Simulation summary

compound, symmetry, system, method, remark, result, experiment
CuIn, R-3m, -, r²SCAN, -, volume 18 Å^3/atom, -
MoTiSnTe₆, Cm, -, GGA-PBE, -, density of states N(E) averaged over approximately EF ± 0.2 eV 0.542 states/eV per atom, -
YEuN₂, P6̄m2, pressure: 5 GPa, PW91+U, -, maximum local spin moment 5.952 μB, -
GeSiO4, P21/c, -, GGA-PBEsol, -, hole eff. mass (directional harmonic avg.) 1.249 m₀, -
FeNbO4, Cmmm, spins alternating (110) planes, DFT-LDA, -, volume 11 Å^3/atom, FeNbO4 (P2/c): volume = 10.82 Å³/atom (diffraction)
PtFeMn₂, P4/mmm, -, SevenNet-0 (machine-learned potential), -, volume 13 Å^3/atom, -
Zn₂Th, P6/mmm, -, GGA-PBEsol, -, bulk elastic modulus 85 GPa, -
ordered Mg₀.₂₅Zn₀.₇₅O, R3m, -3% [11̄00] uniaxial strain, rigid-ion Morse (force field), -, strain energy 2.818 meV per atom; σ_uniaxial (tensile > 0) -2.304 GPa, -
In3GaAl2N6, Cm, "+2.4% biaxial strain in the (001) plane, other dimensions held", rev-vdW-DF2, -, hole eff. mass (directional harmonic avg.) 0.322 m₀, -
Cd₂Y₂RbKAs₄, Cm, -, GGA-PBEsol, -, cell length a 14.97 Å; unit-cell edge length b 4.127 Å; unit-cell edge length c 8.536 Å; mass per unit volume 5.207 g/cm3; nearest-neighbor distance averaged over all atoms 2.865 Å; lattice parameter β (conventional cell) 90.08 °, -
ZrHf₃S₅Se₃, Pm, -, PBE+D3(BJ), -, hole eff. mass (directional harmonic avg.) 0.292 m₀, -
HfTiSe4, Pmmn, at 5 GPa, GGA-PBE, -, density of states N(E) averaged over approximately EF ± 0.4 eV 0.238 states/eV per atom, -
Ga₄B₂N₃As₃, Cm, -, r²SCAN, -, first-shell ⟨d⟩ at the As site 2.749 Å, -
ordered Ge₀.₂₅Sn₀.₇₅O₂, C2/m, -, r²SCAN, -, theoretical Eg 1.8 eV, -
tetragonal BaNi2As2, I4/mmm, "+2% uniaxial strain along [001], other dimensions held", GGA-PBE, -, DOS at the Fermi level 0.785 states/eV per atom; strain energy 1.648 meV per atom; σ_uniaxial (tensile > 0) 1.384 GPa, -
Ti₂PbSrO₆, I4̄2m, -1% biaxial strain parallel to (001), GGA-PBEsol, doubtful: the result may have an error that comes from the set-up or the analysis, electron effective mass m* 0.66 m₀, -